DFT results

Fe6AuSn4 (R-3m) by GGA-PBEsol -> unit-cell parameter a 5.350 Å, unit-cell edge length c 20.64 Å, ρ_calc 9.804 g/cm³, average nearest-neighbor distance ⟨d_NN⟩ 2.546 Å
Fe4CoNi3 (I4/mmm) by GGA-PBEsol -> unit-cell parameter a 4.962 Å, unit-cell edge length c 6.977 Å, ρ_calc 8.863 g/cm³, average nearest-neighbor distance ⟨d_NN⟩ 2.474 Å, shortest Ni–neighbor distance in the first coordination shell 2.474 Å, d_max from Ni to its first coordination shell 2.481 Å
BaMoP2O8 (C2/m), +0.8% biaxial strain in the (001) plane by GGA-PBEsol -> unit-cell parameter a 8.437 Å, unit-cell parameter b 5.310 Å, unit-cell edge length c 7.672 Å, ρ_calc 4.098 g/cm³, average nearest-neighbor distance ⟨d_NN⟩ 1.679 Å, shortest O–neighbor distance in the first coordination shell 1.518 Å; vs expt.: BaMoP2O8 (C2/m): a = 8.178, b = 5.278, c = 7.802 Å (2 K, high-resolution neutron powder diffraction, on the paper's own axes)
LaPd5 (P6/mmm) by GGA-PBEsol -> unit-cell parameter a 5.301 Å, unit-cell edge length c 4.430 Å, ρ_calc 10.33 g/cm³, average nearest-neighbor distance ⟨d_NN⟩ 2.733 Å; vs expt.: a = 5.3, c = 4.431 Å (diffraction)